Simulation summary

At the r2SCAN+rVV10 level, a neutral vacant Mo site in MoWTi2Te8 in P-6m2 (48-atom cell, from the pure elements) shows a formation energy of 3.3 eV.
At the HSE level, a sheet of Hf3TiS4Se4 shows a valence band maximum below the vacuum level of 6.3 eV.
At the PET-OMat-S (machine-learned potential) level, AlZn2Y4Mg in R-3m shows an enthalpy of formation of -0.3 eV/atom.
According to r²SCAN, neutral Al on the Co site in Al3PdCo2Zr3 in P31m (27-atom cell, from the pure elements) has a formation energy of -0.1 eV.
At the r2SCAN+rVV10 level, a Zn atom occupying a Ga lattice site in GaIr5Mg2B2 in P4/mbm (1 in 4) shows an average DOS within approximately ±0.4 eV of the Fermi level of 0.284 states/eV per atom.
According to GW (G0W0 from HSE06), zinc-blende BAs has a median photon energy of the optical transitions of 6.655 eV.
According to HISS, a (110)-oriented surface of Pb3Li8 in C2/m (8.1 Å film) (remark: doubtful: it includes the strain energy of another functional's geometry) has a specific surface energy of 0.9 J/m².
According to GGA-PBEsol, As substituting for Ti in B2 TiRu in Pm-3m (1 in 16) has a substitutional energy of 0.7 eV.
At the GGA-PBEsol level, LiKTe in P4/nmm shows a bulk modulus of 21 GPa.
At the GGA-PBEsol level, a neutral interstitial B atom in In4Y3 in R-3 (28-atom cell, Y-rich) shows a formation energy of 1.3 eV.
According to mBEEF, a Bi atom occupying a Se lattice site (site 2 of 3) in Hf2Se3Te in Pm (1 in 12) has a calculated HOMO-LUMO energy gap ΔEHL of 0.000 eV.
At the HSE level, a neutral vacant W site in Co9WNb2 in P4/mmm (48-atom cell) shows an average DOS within approximately ±0.4 eV of the Fermi level of 0.389 states/eV per atom.
At the rev-vdW-DF2 level, the (10-10) surface of HfCu2Al in P63/mmc (10.8 Å film) (remark: doubtful: it includes the strain energy of another functional's geometry) shows a specific surface energy of 2.4 J/m².
According to r2SCAN+SOC, a (010)-oriented surface of Al2MoTi in Imm2 (12.6 Å film) has an E_vac − EF of 4.3 eV.
At the HSE level, a (11-20)-oriented surface of SnRaF6 in R-3 (7.6 Å film) shows a calculated band-gap energy of 7.6 eV.
According to GGA-PBEsol, a (100)-oriented surface of Al3Ag4 in Immm (7.6 Å film) has an E_vac − EF of 4.3 eV.
According to HSE, a (010)-oriented surface of In4BaSb2 in C2/m (10.2 Å film) has an E_vac − EF of 3.7 eV.
According to vdW-DF3-opt1, a (100)-oriented surface of BiCuS2 in Fdd2 (5.7 Å film) (remark: doubtful: it includes the strain energy of another functional's geometry) has a specific surface energy of 0.6 J/m².
At the GGA-PBEsol level, ferberite (FeWO4) in P2/c shows an average DOS within approximately ±0.4 eV of the Fermi level of 0.476 states/eV per atom, a spin polarization around the Fermi energy of -99.70 % and a maximum site-projected spin moment of 3.446 μB. In the lab, it shows an ordered moment of 4.75 μB (for Fe, at 30 K, by neutron diffraction, on a powder).
At the MS0 level, a (110)-oriented surface of CeYbSe3 in Cmcm (15.2 Å film) (remark: 4f levels left out) shows an electron affinity (EA) of 4.9 eV.
At the EAM (force field) level, a (100)-oriented surface of Al2Ni in I4/mmm (8.0 Å film) shows a specific surface energy of 1.4 J/m².
At the PBEsol+DMFT level, a neutral vacant Ag site (site 1 of 2) in AlMnAg2S4 in I-4 (32-atom cell) shows a long-time d-shell moment in the paramagnet (maximum over sites) of 4.305 μB and a largest instantaneous d-shell magnetic moment of 4.383 μB.
At the DD-RSH-CAM level, rhombohedral beta-CuCNS shows a calculated largest eigenvalue gap in the neighborhood of the Fermi level of 4.461 eV and a calculated HOMO-LUMO energy gap ΔEHL of 4.461 eV. Experimentally, CuCNS (R3m) has a band gap of 3.6 eV (beta, hexagonal (rhombohedral), powder, UV-visible absorption).
According to r²SCAN, a neutral vacant Pt site (site 3 of 3) in NiPt5Ge4 in Amm2 (30-atom cell) has an average DOS within approximately ±0.4 eV of the Fermi level of 0.381 states/eV per atom.
According to LDA, a (110)-oriented surface of Ti3Se in I-4 (14.2 Å film) has an E_vac − EF of 3.5 eV.
According to GGA-PBEsol, a (001) film of WCr (about 12 Å thick, with V for the outermost W) (remark: doubtful) has a calculated band-gap energy of 0.0 eV.
According to HSE, a (11-20)-oriented surface of ScCsS2 in R3m (13.4 Å film) has an electron affinity (EA) of 1.4 eV.
According to HSE, K2Cu4Nb2TeSe7 in Cm (far pair) has a unit-cell parameter a of 11.53 angstrom, a lattice parameter b of 15.62 angstrom, a cell length c of 10.32 angstrom and a minimum Te–Te separation of 5.762 angstrom.
At the r²SCAN level, Ru2LaGeSi in I4mm shows a calculated band-gap energy of 0.0 eV.
According to GGA-PBEsol, a Se atom occupying a Mg lattice site (6-fold site) in Nb6Mg3O11 in P-3m1 (1 in 6) (remark: doubtful: the moment doesn't fit the electron count, so bands are partly filled on this k-mesh) has a total spin magnetic moment of the cell of 0.738 μB and a maximum site-projected spin moment of 0.035 μB.
According to PET-OMat-S (machine-learned potential), a neutral vacant Mn site (site 1 of 4) in Mn8Ta3Ti in P3m1 (36-atom cell, from the pure elements) has a formation energy of 2.5 eV.
At the r²SCAN level, a neutral vacant Nb site (next to 3 Nb and 5 W) in W5Nb11 in Pm-3m (32-atom cell) shows an average DOS within approximately ±0.4 eV of the Fermi level of 0.926 states/eV per atom.